DFT results

[GGA-PBEsol] α-quartz BeF2 (remark: without LO-TO splitting): highest zone-center phonon frequency = 859 cm-1
[MACE-MPA-0 (machine-learned potential)] CuAlO2 (space group #99) (remark: without LO-TO splitting): highest zone-center phonon frequency = 719 cm-1; vs lab value: CuAlO2 (rhombohedral delafossite, R-3m): highest zone-centre phonon = 767.2 cm⁻¹ (Raman spectroscopy)
[GGA-PBE] ordered ZnS0.5Te0.5 (space group #156) (remark: without LO-TO splitting): highest zone-center phonon frequency = 280 cm-1
[WC] wurtzite InP (space group P63mc) (remark: without LO-TO splitting): highest zone-center phonon frequency = 329 cm-1; vs lab value: InP (zincblende, F-43m): highest zone-centre phonon = 308.2 cm⁻¹ (4.2 K, quoted from earlier work)
[PET-OMat-S (machine-learned potential)] SrAu5 (space group #191) (remark: without LO-TO splitting): highest zone-center phonon frequency = 160 cm-1
[GGA-PBE] ordered In0.5Ga0.5P0.5As0.5 (space group #156) (remark: without LO-TO splitting): highest zone-center phonon frequency = 323 cm-1
[GGA-PBE] CuPdSn (space group #139) (remark: without LO-TO splitting): highest zone-center phonon frequency = 192 cm-1
[GGA-PBE] galena (PbS), biaxial ε∥ = +1.5%, (001) plane (remark: without LO-TO splitting): highest zone-center phonon frequency = 40 cm-1; vs lab value: unstrained PbS (Fm-3m): highest zone-centre phonon = 65 cm⁻¹ (at 300 K)